C54 TiGe2 [Fddd], (100) surface, 6.3 Å film by LDA -> work function φ 4.28 eV
tantalum tungsten sulfide TaWS4 [Pmma, #51], sheet, 2 layers by optB88-vdW -> work function φ 6.07 eV
hafnium vanadium sulfide HfVS4 [P2/c, #13], sheet, 2 layers by PBE+D3(BJ) -> cleaving energy 0.51 J/m^2
Sr2AlNbO6 [P4/mmm] by r2SCAN -> volume per atom 12.0 Å³/atom
zircon-type LuVO4 [I41/amd] by r2SCAN -> volume per atom 12.7 Å³/atom [experiment: volume 12.80 Å³/atom (298 K, diffraction)]
Mg2AgLi3C4O12 [P1, #1] by r²SCAN+rVV10 (remark: doubtful: it includes the strain energy of another functional's geometry) -> excess enthalpy over a mechanical mixture of R-3 Ag2MgC2O6 and R-3 Li2MgC2O6 22.90 meV per atom
indium aluminum phosphide InAl4P5 [Cm, #8], neutral aluminum self-interstitial, 30-atom cell by PBE (remark: doubtful) -> calculated largest gap near EF 0.459 eV
H2CdO2, phosphorus incorporated on the oxygen sublattice in a sheet, 25% P by HSE06 (remark: doubtful: the k-mesh, or the interpolation on it, may be too coarse) -> net magnetic moment of the simulation cell (spin only) 0.500 μ_B, maximum spin magnetic moment on a single atom 0.210 μ_B